Calculated properties

formula; space group; system; functional; remark; result; lab value
V₆NaO₁₅; No. 8; -; PBE+U; -; formation energy -2.33 eV/atom; V6NaO15 (C2/m): formation enthalpy -1200 kcal/mol (298 K)
L10 PtZn; P4/mmm; +1% biaxial strain in the (001) plane; MS2; -; "density of states within about 0.2 eV of the Fermi level 0.219 states/eV per atom; mean Fermi velocity 10.76 10⁵ m/s"; -
PbMg₂P₂; No. 115; -; LDA; -; density of states within about 0.2 eV of the Fermi level 0.441 states/eV per atom; -
Mn2PCl; P3m1; -; PET-OMat-S (machine-learned potential); not the ground state; "elastic constant C44 20.67 GPa; Poisson's ratio (Hill average) 0.239; longitudinal speed of sound in a polycrystal 4.853 km/s; transverse speed of sound in a polycrystal 2.842 km/s; elastic Debye temperature 375.9 K"; -
Nb₃LaSrLiO₉; No. 156; -; PBE; -; formation energy -2.76 eV/atom; -
erbium niobate; No. 119; -; PBEsol; -; formation energy -3.04 eV/atom; -
PbRe₃VHo₉; No. 194; -; PBE; -; "lattice constant a 9.812 Å; lattice constant c 8.363 Å"; -
In₆Se₅S; -; nanosheet, -1% uniaxial strain along a shortest lattice vector; r2SCAN+D3(BJ); -; electron affinity 4.20 eV; -
Ta3Ni3B; Fd-3m; -; PBE; -; lattice constant a 11.44 Å; -
HfZrPb₂O₆; No. 123; -; r2SCAN; -; volume 14.1 Å³/atom; -
Ga2TeSe; P3m1; +1.6% biaxial strain in the (0001) plane, other dimensions held; HSE06@PBE; -; calculated band gap 0.69 eV; GaTe0.5Se0.5 (alloy, monoclinic, C2/m): band gap 1.8 eV (nanostructure, photoluminescence)
BiMgSbSe₄; No. 12; -; PBE; -; volume 28.2 Å³/atom; -
Ge3Si3N8; C2; -1% uniaxial strain along [100]; PBEsol+D3(BJ); -; mean electron effective mass 0.40 m_e; -
calcite-type InBO3; R-3c; -; PBEsol; without LO-TO splitting; highest zone-center phonon frequency 1226 cm-1; -
FeCo2Te4; C2/m; -; PBE; -; net magnetic moment 0.20 μB/atom; -
MnZnTe₂; No. 47; +1.5% biaxial strain in the (010) plane; PBE; -; "density of states within about 0.4 eV of the Fermi level 0.286 states/eV per atom; largest spin moment on one atom 4.029 μB"; -
orthorhombic germanium monoselenide; -; -; rVV10; -; "lattice constant a 11.31 Å; lattice constant b 3.954 Å; lattice constant c 4.478 Å; density 5.027 g/cm³; mean distance to the nearest neighbour 2.615 Å"; a = 10.833, b = 3.836, c = 4.395 Å (orthorhombic alpha-GeSe, single crystal, 250.7 K, Pnma setting, single-crystal XRD, on the paper's own axes), density 5.6 g/cm³ (orthorhombic, 298 K)
Zn₃MgO₄; No. 156; +1.5% uniaxial strain along [0001]; PBEsol; doubtful; static dielectric constant 8.9; -
LuYO₃; No. 156; +3.6% biaxial strain in the (0001) plane; PET-OMAD-S (machine-learned potential); -; volume 13.1 Å³/atom; -
nickel dibromide; No. 136; on the lattice of CrBr2; vdW-DF-C09; -; calculated band gap 0.00 eV; unstrained NiBr2 (R-3m): band gap 3.5 eV (single crystal, 100 K, photoconductivity)
Al₂GaP₃; No. 119; -2% biaxial strain in the (100) plane; GFN1-xTB (tight binding); -; "energy relative to the unstrained cell 7.719 meV/atom; mean in-plane stress, positive in tension -2.937 GPa"; -
cubic Laves phase W₂Hf; -; -; LDA; -; lowest optical phonon at the zone centre (negative if imaginary) 132.1 cm⁻¹; -
Hf3TaSi8; C222; -; PET-OMat-S (machine-learned potential); -; "shear modulus (Hill average) 99.69 GPa; Young's modulus (Hill average) 243.6 GPa; Poisson's ratio (Hill average) 0.222; longitudinal speed of sound in a polycrystal 5.820 km/s; transverse speed of sound in a polycrystal 3.479 km/s; elastic Debye temperature 456.7 K"; -
chalcopyrite beryllium silicon nitride; -; -0.8% uniaxial strain along [001]; PBE; -; hole mass (harmonic mean over directions) 0.776 m_e; -
chromium disilicide; No. 181; -2.4% uniaxial strain along [0001]; PET-MAD-S 1.6 (machine-learned potential); -; "energy relative to the unstrained cell 7.707 meV/atom; uniaxial stress, positive in tension -9.215 GPa"; -
hexagonal cadmium(II) sulfide; -; started as wurtzite; r2SCAN; -; formation energy -0.80 eV/atom; formation enthalpy -161.9 kJ/mol (hexagonal)
Ga₃SbN₄; No. 156; -; GFN1-xTB (tight binding); without LO-TO splitting; highest zone-center phonon frequency 564 cm-1; -
CoNi4Si10; C2/m; +1.5% uniaxial strain along [010]; LDA; -; density of states within about 0.4 eV of the Fermi level 0.240 states/eV per atom; -
Li2GeMoO6; R-3; +3% shear strain between [11-20] and [1-100]; HSE06@PBE; -; calculated band gap 3.96 eV; -
BaAg2ZrTe4; Cmm2; +3% uniaxial strain along [100], other dimensions held; PBE; -; "energy relative to the unstrained cell 3.708 meV/atom; uniaxial stress, positive in tension 1.094 GPa"; -
ZnMgSSe; No. 156; -; r2SCAN; -; hole mass (harmonic mean over directions) 0.503 m_e; -
ZnCd₃Pb₂Se₆; No. 123; at 0.5 GPa; r2SCAN; -; calculated band gap 0.00 eV; -